DFT results

At the hybrid DFT (HSE06) level, BaLa2Ir in R-3m (-0.5% biaxial strain in the (0001) plane) shows a near-Fermi-level density of states (DOS, window half-width ≈ 0.2 eV) of 0.774 states/eV per atom, a strain energy of 0.451 meV/atom and a ⟨σ_∥⟩ (tension positive) of -0.321 GPa.

At the WC level, AlB2-type vanadium diboride shows a near-Fermi-level density of states (DOS, window half-width ≈ 0.2 eV) of 0.403 states/eV per atom and an average Fermi velocity of 4.943 10⁵ m/s.

At the rev-vdW-DF2 level, Hf₃Ge₂ in P4/mbm, #127 (+4.5% shear, axes [001] and [110]) shows a near-Fermi-level density of states (DOS, window half-width ≈ 0.2 eV) of 0.707 states/eV per atom.

According to DFT (PBEsol), Co3Al4 in I4/mmm has a near-Fermi-level density of states (DOS, window half-width ≈ 0.2 eV) of 0.648 states/eV per atom, a degree of spin polarisation around E_F of -30.99 %, a VRH shear modulus G of 70.53 GPa, a Hill Young's modulus E_H of 183.1 GPa, an elastic tensor component C11 of 188.3 GPa and an elastic tensor component C12 of 151.5 GPa.

At the LAK level, Zr2PbP in P63/mmc (-1.5% biaxial strain in the (10-10) plane) (remark: doubtful: the average over energy may be far from the value at the Fermi level itself, and can even change the other way) shows a near-Fermi-level density of states (DOS, window half-width ≈ 0.2 eV) of 0.682 states/eV per atom.

According to DFT (r2SCAN), Al₃Co in P6₃/mmc, #194 (uniaxially strained by +0.75% along [0001]) has a near-Fermi-level density of states (DOS, window half-width ≈ 0.2 eV) of 0.179 states/eV per atom, a strain energy of 0.708 meV/atom and a σ (uniaxial, tension positive) of 2.176 GPa.

At the TASK level, SnPdU in P6₃/mmc, #194 shows a near-Fermi-level density of states (DOS, window half-width ≈ 0.2 eV) of 0.994 states/eV per atom, a degree of spin polarisation around E_F of 69.73 % and a maximum site-projected spin moment of 3.016 μ_B. Experimentally, SnPdU (antiferromagnetic phase, P63mc) has an ordered moment of 2 μB (for U).

According to MGGAC, Ti₂KF₇ in Cmmm, #65 has a near-Fermi-level density of states (DOS, window half-width ≈ 0.2 eV) of 0.440 states/eV per atom, a degree of spin polarisation around E_F of 100 % and a maximum site-projected spin moment of 0.933 μ_B.

At the hybrid DFT (HSE06) level, Pd₃PtP in C2/m, #12 (under biaxial strain of +1% in the (001) plane) shows a near-Fermi-level density of states (DOS, window half-width ≈ 0.2 eV) of 0.279 states/eV per atom.

According to optB88-vdW, Cu2Sb-type manganese aluminum germanide in P4/nmm, #129 (under biaxial strain of -2.25% in the (001) plane) has a near-Fermi-level density of states (DOS, window half-width ≈ 0.2 eV) of 0.516 states/eV per atom, a degree of spin polarisation around E_F of -34.82 % and a maximum site-projected spin moment of 1.821 μ_B. Experiment gives unstrained MnAlGe (P4/nmm) an ordered moment of 1.4 μB (powder, for Mn, neutron diffraction).

According to WC, dimanganese nitride in Pnnm, #58 (under biaxial strain of +1% in the (001) plane) has a near-Fermi-level density of states (DOS, window half-width ≈ 0.2 eV) of 0.634 states/eV per atom, a degree of spin polarisation around E_F of -16.55 % and a maximum site-projected spin moment of 2.247 μ_B. In experiments on unstrained Mn2N (orthorhombic, Pbcn), the ordered moment is 1.6 μB (for Mn, 120 K).

At the DFT (PBEsol) level, PbRuLa₃ in Pm-3m, #221 shows a near-Fermi-level density of states (DOS, window half-width ≈ 0.2 eV) of 0.604 states/eV per atom, a VRH shear modulus G of 27.02 GPa, a Hill Young's modulus E_H of 70.00 GPa, an elastic tensor component C11 of 100.1 GPa, an elastic tensor component C12 of 35.49 GPa and an elastic tensor component C44 of 23.97 GPa.